{"formula": "Nb2Sn3Ge", "sg": "Fdd2", "xc": "r²SCAN", "mean atomic volume [A^3/atom]": 21.4}
{"formula": "Rb2Al2Se3S", "sg": "P1", "case": "at 3 GPa", "xc": "HSE", "mean atomic volume [A^3/atom]": 27.5}
{"formula": "CaZrO3", "sg": "I4/mcm", "xc": "MACE-MPA-0 (machine-learned potential)", "mean atomic volume [A^3/atom]": 13.7, "lab value": "CaZrO3 (Pm-3m): volume 12.99 Å³/atom (diffraction)"}
{"formula": "TaRh4Al5", "sg": "P4/mmm", "xc": "LDA", "mean atomic volume [A^3/atom]": 13.5}
{"formula": "CaRu2S5O", "sg": "Cm", "case": "uniaxial strain ∥ [100]: -2%", "xc": "GGA-PBEsol", "mean atomic volume [A^3/atom]": 15.9}
{"formula": "Ni2Cu7Sn3", "sg": "P3m1", "case": "at 20 GPa", "xc": "r²SCAN", "mean atomic volume [A^3/atom]": 12.3}
{"formula": "K2ScTlCl6", "sg": "R3", "case": "ordered, space group R3, 20% unlike pairs", "xc": "HSE", "mean atomic volume [A^3/atom]": 32.2}
{"formula": "PbGeSeO6", "sg": "P312", "case": "uniaxial strain ∥ [0001]: -0.75%", "xc": "LDA", "mean atomic volume [A^3/atom]": 12.4}
{"formula": "AuGaS2", "sg": "I-42d", "xc": "LDA", "mean atomic volume [A^3/atom]": 20.5}
{"formula": "Sc5Ni", "sg": "P6_3/mmc", "xc": "MACE-MPA-0 (machine-learned potential)", "mean atomic volume [A^3/atom]": 21.7}
{"formula": "Rb2PdH6", "sg": "Fm-3m", "case": "under biaxial strain of -0.5% in the (001) plane", "xc": "LDA+SOC", "mean atomic volume [A^3/atom]": 15.6}
{"formula": "ZrPt4S7Se3", "sg": "P3m1", "xc": "rev-vdW-DF2", "mean atomic volume [A^3/atom]": 19.6}